Q: What does vdW-DF3-opt2 give for TiSn3S7Te (P3m1, No. 156)?
A: The mean atomic volume is 23.0 A^3/atom.

Q: What does r2SCAN+rVV10 give for Fe2Ga2Se5 (P-3m1, No. 164) (remark: not the ground state; doubtful: the run may have ended in a false, metastable or unconverged electronic or spin state)?
A: The computed band-gap energy is 0.00 eV.

Q: What does LDA give for ZrSn2S6 (R-3) (remark: doubtful: the gap is so narrow that the bands may be inverted)?
A: The electron band mass is 0.48 m_0.

Q: What does optB88-vdW give for CrMoIr2 (P2/m) (on the lattice of CrFeIr2)?
A: The DOS near E_F (about ±0.2 eV) is 0.702 states/eV per atom.

Task: estimate the r2SCAN result for ordered BaZnGe0.5Sn0.5 (P-6m2, No. 187) (+1.5% strain applied along the [0001] axis).
Answer: a-axis length 4.548 Å, lattice parameter c 10.05 Å, ρ_calc 5.502 g cm⁻³, mean nearest-neighbour distance 2.939 Å, minimum first-shell distance around Zn 2.626 Å and longest Zn–neighbour distance in the first coordination sphere 2.626 Å

Task: estimate the PBEsol result for CsBaTeF (P4/nmm).
Answer: harmonic average of the effective mass of holes over crystal directions 1.190 m_0

Q: What does PBEsol give for ZrTi2GeO8 (Cm, No. 8) (pressure: 10 GPa)?
A: The electron band mass is 1.01 m_0.

Task: estimate the PBEsol result for Ag15P4S16Cl3 (I-43d, No. 220).
Answer: mean atomic volume 20.9 A^3/atom
When Ag15P4S16Cl3 (I-43d) is measured, the volume is 21.49 Å³/atom (diffraction).

Task: estimate the PBEsol result for SnMn2SeS2 (C2/m, No. 12) (remark: not the ground state).
Answer: DOS near E_F (about ±0.4 eV) 0.573 states/eV per atom, spin polarisation in the vicinity of the Fermi level -43.79 % and largest atomic spin magnetic moment 2.816 μ_B

Q: What does PET-OMat-S (machine-learned potential) give for NbIrCu4 (F-43m, No. 216) (remark: without LO-TO splitting)?
A: The top zone-centre optical mode is 380 cm-1.

Q: What does MACE-MPA-0 (machine-learned potential) give for Ce2Cu2O2TeS (Imma, No. 74)?
A: The enthalpy of formation is -1.93 eV atom⁻¹.

Task: estimate the PBEsol+SOC result for RuCoCuAl (P4mm) (+6.75% shear strain between [001] and [110]).
Answer: total magnetic moment per atom 0.39 μB/atom

Q: What does PET-OMat-S (machine-learned potential) give for MgCd2Hg2Te5 (Imm2) (+4.5% biaxial strain in the (001) plane)?
A: The mean atomic volume is 37.0 A^3/atom.

Q: What does HSE06 give for La3TaS7 (Cmcm)?
A: The longest S–neighbour distance in the first coordination sphere is 2.889 Å.

Task: estimate the MACE-MPA-0 (machine-learned potential) result for NbCu3 (Pm-3m, No. 221) (fixed NbRu3 cell).
Answer: speed of sound (longitudinal, polycrystalline) 4.170 km s⁻¹, transverse wave speed c_T in a polycrystalline solid 1.695 km s⁻¹ and Debye temperature Θ_D from the average sound velocity 231.4 K

Q: What does r2SCAN give for Fe2Ni12GaSn (I4/mmm, No. 139)?
A: The DOS near E_F (about ±0.4 eV) is 0.562 states/eV per atom, the spin polarisation in the vicinity of the Fermi level is -47.41 % and the largest atomic spin magnetic moment is 3.163 μ_B.

Task: estimate the LDA result for hexagonal barium titanium selenide (+2% strain applied along the [0001] axis).
Answer: DOS near E_F (about ±0.2 eV) 0.335 states/eV per atom, strain energy 2.617 meV/atom and σ (uniaxial, tension positive) 1.909 GPa

Q: What does rev-vdW-DF2 give for VMoS2Se2 (R3m, No. 160)?
A: The enthalpy of formation is -0.87 eV atom⁻¹.

Task: estimate the PET-MAD-S 1.6 (machine-learned potential) result for HfGe2Si3N8 (Cc, No. 9).
Answer: K_0 188 GPa

Q: What does r2SCAN+rVV10 give for ordered In0.8Al0.2P0.8As0.2 (R3m, No. 160)?
A: The computed minimum direct energy gap is 0.956 eV.

Q: What does PET-OMat-S (machine-learned potential) give for Ru2CoAl3 (P4/mmm)?
A: The lowest optical phonon frequency at Γ (imaginary shown as negative) is 127.4 cm-1.

Task: estimate the r2SCAN result for BaNiCl6 (R-3m) (at 1 GPa).
Answer: mean atomic volume 23.5 A^3/atom

Q: What does r2SCAN give for Ga3Al5PAs7 (R3m) (at 1.5 GPa)?
A: The electron band mass is 0.34 m_0.

Task: estimate the PET-OMat-S (machine-learned potential) result for WPBi (I4/mmm, No. 139) (remark: doubtful: it includes the strain energy of another functional's geometry).
Answer: enthalpy of formation -0.02 eV atom⁻¹